{"formula": "MgZn3S2Se2", "sg": "P3m1", "case": "at 2 GPa", "xc": "PBEsol", "hole mass (harmonic mean over directions) [m_e]": 0.339}
{"formula": "tetragonal Mn3Co2Ni", "sg": "P4/mmm", "xc": "SevenNet-l3i5 (machine-learned potential)", "elastic constant C44 [GPa]": 121.0}
{"formula": "ZrSSe", "sg": "P3m1", "xc": "LDA", "volume [Å³/atom]": 22.8}
{"formula": "orthorhombic In2NP", "sg": "Pmc21", "case": "+1% uniaxial strain along [100]", "xc": "PBEsol", "remark": "without LO-TO splitting", "highest zone-center phonon frequency [cm-1]": 512}
{"formula": "rhombohedral Al2AsSb", "sg": "R3m", "case": "+0.75% biaxial strain in the (0001) plane", "xc": "PBE", "calculated smallest direct gap [eV]": 0.326}
{"formula": "rhombohedral GdB3C3", "sg": "R3m", "xc": "PET-OMat-S (machine-learned potential)", "bulk modulus [GPa]": 142}
{"formula": "trigonal lutetium(III) oxide", "sg": "P-3m1", "case": "on the lattice of La2O3", "xc": "MACE-MPA-0 (machine-learned potential)", "elastic constant C11 [GPa]": 71.47, "elastic constant C12 [GPa]": 19.09, "elastic constant C13 [GPa]": 5.99, "elastic constant C33 [GPa]": 94.65, "elastic constant C44 [GPa]": -42.57}
{"formula": "trigonal TiSi3O8", "sg": "P3", "case": "at 1.5 GPa", "xc": "PET-OMAD-S+D3(BJ) (machine-learned potential)", "volume [Å³/atom]": 16.0}
{"formula": "monoclinic Ga3AlO6", "sg": "Cm", "case": "-1% uniaxial strain along [001]", "xc": "HSE06@PBE", "calculated smallest direct gap [eV]": 4.528, "experimental value": "Al0.5Ga1.5O3 (alloy, monoclinic beta, C2/m): band gap 5.15 eV (film, XPS energy loss onset)"}
{"formula": "TlCl", "sg": "Cmcm", "case": "+1% biaxial strain in the (100) plane", "xc": "GLLB-SC", "remark": "doubtful", "mean electron effective mass [m_e]": 0.34, "experimental value": "unstrained TlCl (Pm-3m): electron mass 0.56 m_e (polaron mass, low temperature, cyclotron resonance)"}
{"formula": "orthorhombic HfTiW2Si4", "sg": "Pmm2", "xc": "r2SCAN", "density [g/cm³]": 9.441, "mean distance to the nearest neighbour [Å]": 2.576, "lattice constant a [Å]": 3.020, "lattice constant b [Å]": 7.865, "lattice constant c [Å]": 5.231, "mean distance from the W site to its 6 nearest neighbours [Å]": 2.553}
{"formula": "γ-Si3N4", "sg": "Fd-3m", "xc": "PET-OMat-S (machine-learned potential)", "energy relative to the I-43d structure [meV/atom]": 56.34}
{"formula": "GePb3C3Sn", "sg": "Pmm2", "xc": "LDA", "density of states within about 0.2 eV of the Fermi level [states/eV per atom]": 0.172}
{"formula": "tetragonal tantalum disilicide", "sg": "I4/mmm", "xc": "PBE+SOC", "density of states within about 0.2 eV of the Fermi level [states/eV per atom]": 0.272, "mean Fermi velocity [10⁵ m/s]": 7.533}
{"formula": "rock-salt SrS", "sg": "Fm-3m", "case": "at 4.5 GPa", "xc": "HSE06@PBE", "calculated smallest direct gap [eV]": 3.910, "experimental value": "SrS (NaCl type, Fm-3m) at ambient pressure: smallest direct gap 4.83 eV (single crystal, 2 K, direct gap at X point)"}
{"formula": "MgZn4O5", "sg": "I-4m2", "xc": "MACE-MPA-0 (machine-learned potential)", "lowest optical phonon at the zone centre (negative if imaginary) [cm⁻¹]": 88.69}
{"formula": "tetragonal NaAs", "sg": "P4/mmm", "xc": "AM05", "density of states within about 0.2 eV of the Fermi level [states/eV per atom]": 0.358}
{"formula": "monoclinic Ta2Nb2AsN3", "sg": "C2", "xc": "PET-OMAD-S (machine-learned potential)", "lowest optical phonon at the zone centre (negative if imaginary) [cm⁻¹]": 122.5}
{"formula": "tetragonal PbCaHf2O6", "sg": "P4/mmm", "case": "at 3 GPa", "xc": "PBE", "calculated band gap [eV]": 3.22}
{"formula": "orthorhombic MgGe2O4", "sg": "Imma", "xc": "MACE-MPA-0 (machine-learned potential)", "formation energy [eV/atom]": -1.91}
{"formula": "cubic CsSe2O6", "sg": "Fd-3m", "xc": "PBE+D3", "density of states within about 0.4 eV of the Fermi level [states/eV per atom]": 0.072}
{"formula": "monoclinic LiSbS2", "sg": "C2/c", "case": "+1.6% uniaxial strain along [010]", "xc": "PBEsol", "volume [Å³/atom]": 20.0}
{"formula": "rhombohedral ZrCrN2", "sg": "R-3m", "xc": "MACE-MPA-0 (machine-learned potential)", "remark": "without LO-TO splitting", "highest zone-center phonon frequency [cm-1]": 461}
{"formula": "WO2Se", "sg": "P4/mmm", "xc": "PBEsol+U", "volume [Å³/atom]": 17.9}